DFT results

PBEsol gives InAl2BSb4 [No. 156] a density of states N(E) averaged over approximately E_F ± 0.2 eV of 0.098 states/eV per atom.
revTPSS predicts that Ag5AuSn2 [No. 38] has a density of states N(E) averaged over approximately E_F ± 0.2 eV of 0.263 states/eV per atom.
RPBE predicts that ZrNbC2 [R-3m] has a density of states N(E) averaged over approximately E_F ± 0.2 eV of 0.322 states/eV per atom and an average band velocity magnitude at E_F of 6.243 10⁵ m/s.
PBE predicts that Pd2Ni2SiGe3 [No. 6] has a density of states N(E) averaged over approximately E_F ± 0.2 eV of 0.294 states/eV per atom.
r2SCAN predicts that B2 NiTi [No. 221] has a density of states N(E) averaged over approximately E_F ± 0.2 eV of 1.205 states/eV per atom and an average band velocity magnitude at E_F of 3.773 10⁵ m/s.
vdW-DF-cx gives InGaAl2Se6 [No. 164] (+3% equibiaxial strain in (10-10)) a density of states N(E) averaged over approximately E_F ± 0.2 eV of 0.385 states/eV per atom.
LDA predicts that Ni3Au3InSn [No. 25] has a density of states N(E) averaged over approximately E_F ± 0.2 eV of 0.830 states/eV per atom, a spin polarisation in the vicinity of the Fermi level of -20.52 % and a maximum atom-resolved spin moment of 0.285 Bohr magnetons.
PBEsol predicts that Sn2GeGa5 [No. 156] has a density of states N(E) averaged over approximately E_F ± 0.2 eV of 0.433 states/eV per atom.
PBE gives AlSbP2Cl2 [No. 10] (remark: doubtful) a density of states N(E) averaged over approximately E_F ± 0.2 eV of 0.275 states/eV per atom.
As measured, Al (Fm-3m) has a shear modulus of 25 GPa. As measured, Al (fcc, Fm-3m) has a Young's modulus of 68.9 GPa. LDA gives hexagonal close-packed aluminum (initially HCP) a density of states N(E) averaged over approximately E_F ± 0.2 eV of 0.420 states/eV per atom, an average band velocity magnitude at E_F of 14.71 10⁵ m/s, an arithmetic mean of the Voigt and Reuss shear moduli of 21.66 GPa, a Hill Young's modulus E_H of 59.65 GPa, an elastic constant C11 of 122.2 GPa and an elastic constant C12 of 63.02 GPa.
LDA gives PbCdH4 [No. 123] (at p = 4 GPa) a density of states N(E) averaged over approximately E_F ± 0.2 eV of 0.147 states/eV per atom.
LDA (VWN) predicts that V2SSe2 [No. 164] has a density of states N(E) averaged over approximately E_F ± 0.2 eV of 0.857 states/eV per atom, a spin polarisation in the vicinity of the Fermi level of 53.64 % and a maximum atom-resolved spin moment of 1.563 Bohr magnetons.
r2SCAN+SOC gives ZrTi3Si3Ge [No. 6] a density of states N(E) averaged over approximately E_F ± 0.2 eV of 0.338 states/eV per atom.
r2SCAN gives ZrTiN2 [No. 123] a density of states N(E) averaged over approximately E_F ± 0.2 eV of 0.412 states/eV per atom, an average band velocity magnitude at E_F of 7.396 10⁵ m/s, an arithmetic mean of the Voigt and Reuss shear moduli of 170.9 GPa, a Hill Young's modulus E_H of 423.8 GPa, an elastic constant C11 of 493.0 GPa and an elastic constant C12 of 190.2 GPa.
PBEsol predicts that Sn2Si3C4Ge [No. 8] (+2% equibiaxial strain in (001)) (remark: doubtful: the k-mesh, or the interpolation on it, may be too coarse) has a density of states N(E) averaged over approximately E_F ± 0.2 eV of 0.108 states/eV per atom.
r2SCAN gives Ta5NbSb2 [No. 115] (-1% equibiaxial strain in (001)) a density of states N(E) averaged over approximately E_F ± 0.2 eV of 0.324 states/eV per atom, a strain-induced change in total energy of 5.022 meV per atom and an average in-plane stress (tensile positive) of -4.420 GPa.
Experiment gives Mn2AlB2 (Cmmm) an ordered moment of 0.71 μB (for Mn, 1.6 K, neutron powder diffraction). LDA predicts that manganese aluminum boride MAB phase [No. 65] has a density of states N(E) averaged over approximately E_F ± 0.2 eV of 0.743 states/eV per atom, a spin polarisation in the vicinity of the Fermi level of 5.74 % and a maximum atom-resolved spin moment of 0.101 Bohr magnetons.
PBEsol gives Cu2Co2PAs [P4mm] a density of states N(E) averaged over approximately E_F ± 0.2 eV of 0.629 states/eV per atom.
rev-vdW-DF2 gives VPt2Se6 [No. 164] (with the lattice vectors of TaPt2Se6) a density of states N(E) averaged over approximately E_F ± 0.2 eV of 0.336 states/eV per atom, a spin polarisation in the vicinity of the Fermi level of 71.35 % and a maximum atom-resolved spin moment of 1.408 Bohr magnetons.
PBEsol gives Ti4CN3 [No. 65] (-2% equibiaxial strain in (001)) a density of states N(E) averaged over approximately E_F ± 0.2 eV of 0.349 states/eV per atom, a strain-induced change in total energy of 15.41 meV per atom and an average in-plane stress (tensile positive) of -13.24 GPa.
r2SCAN gives PtCoNi6 [P4/mmm] a density of states N(E) averaged over approximately E_F ± 0.2 eV of 1.074 states/eV per atom, a spin polarisation in the vicinity of the Fermi level of -71.52 % and a maximum atom-resolved spin moment of 2.106 Bohr magnetons.
PBE predicts that RbHg4As3 [No. 123] has a density of states N(E) averaged over approximately E_F ± 0.2 eV of 0.386 states/eV per atom.
PW91+SOC predicts that fcc rhenium has a density of states N(E) averaged over approximately E_F ± 0.2 eV of 0.823 states/eV per atom, an average band velocity magnitude at E_F of 6.951 10⁵ m/s, an unscreened plasma energy averaged over polarisation directions of 8.946 eV and a (ρλ)_avg over directions of 4.931 10⁻¹⁶ Ω m².
PBEsol predicts that TiCr3O6 [No. 146] has a density of states N(E) averaged over approximately E_F ± 0.2 eV of 0.380 states/eV per atom, a spin polarisation in the vicinity of the Fermi level of -99.75 % and a maximum atom-resolved spin moment of 2.164 Bohr magnetons.
LDA predicts that rock-salt scandium bismuthide [No. 225] has a density of states N(E) averaged over approximately E_F ± 0.2 eV of 0.205 states/eV per atom and an average band velocity magnitude at E_F of 5.914 10⁵ m/s.
LDA predicts that TiReS4 [P-6m2] (on the lattice of WReS4) has a density of states N(E) averaged over approximately E_F ± 0.2 eV of 0.826 states/eV per atom and a maximum atom-resolved spin moment of 0.000 Bohr magnetons.
LDA+U predicts that PbPd2O3 [No. 65] has a density of states N(E) averaged over approximately E_F ± 0.2 eV of 0.676 states/eV per atom.
PBE gives RhIrNiAl [No. 160] a density of states N(E) averaged over approximately E_F ± 0.2 eV of 1.340 states/eV per atom.
PBE gives B82 Ni2In (at p = 10 GPa) (remark: doubtful: the average over energy may be far from the value at the Fermi level itself, and can even change the other way) a density of states N(E) averaged over approximately E_F ± 0.2 eV of 0.615 states/eV per atom.
PBE gives Mo2Ni3Ag3 [No. 6] (+1.5% [010]/[100] shear strain) a density of states N(E) averaged over approximately E_F ± 0.2 eV of 0.934 states/eV per atom, a strain-induced change in total energy of 0.524 meV per atom and a σ_shear of 0.752 GPa.
PBE predicts that NbSn2Se6 [No. 12] has a density of states N(E) averaged over approximately E_F ± 0.2 eV of 0.263 states/eV per atom.
PBEsol predicts that Co2Pd4Ge2Si [No. 6] has a density of states N(E) averaged over approximately E_F ± 0.2 eV of 0.610 states/eV per atom, a spin polarisation in the vicinity of the Fermi level of -44.96 % and a maximum atom-resolved spin moment of 1.093 Bohr magnetons.